Calculated properties

Compound & Space group & System & measured & Theory & Remark & m_e* [m₀] \\
\hline
orthorhombic SnSiO4 & No. 51 & at 1.5 GPa & - & GLLB-SC & - & 0.63 \\
tetragonal Al5P4As & No. 82 & - & - & DFT-PBEsol & doubtful & 0.32 \\
trigonal MgZn3O4 & No. 156 & +2% biaxial strain in the (0001) plane & - & DFT (r2SCAN) & - & 0.24 \\
tetragonal HfZr2SiO8 & No. 82 & at 15 GPa & - & WC & doubtful & 1.34 \\
orthorhombic Si3GeSn2 & No. 44 & - & - & MS2 & - & 0.20 \\
monoclinic HfTi3O8 & No. 12 & +1.6% uniaxial strain along [001] & - & DFT-PBEsol & doubtful & 0.92 \\
TiO2 & Fd-3m & at 4.5 GPa & TiO2 (anatase, I41/amd) at ambient pressure: electron mass 1 m_e (single crystal) & DFT-PBEsol & - & 0.91 \\
α-Ga2O3 & R-3c & - & Ga2O3 (alpha (corundum, rhombohedral), R-3c): electron mass 0.316 m_e (film, along c, infrared ellipsometry) & DFT-PBEsol & - & 0.22 \\
monoclinic WMoSSe3 & No. 8 & -2.4% biaxial strain in the (100) plane & - & PBE+D3(BJ) & doubtful & 0.44 \\
monoclinic Si2GeO6 & No. 5 & - & - & DFT-PBEsol & doubtful & 0.52 \\
Al4SbAs3 & P-43m & -1.5% uniaxial strain along [001] & - & SCAN & - & 0.17 \\
rhombohedral NaInO2 & No. 166 & -2% uniaxial strain along [11-20] & - & revPBE+D3(BJ) & - & 0.30 \\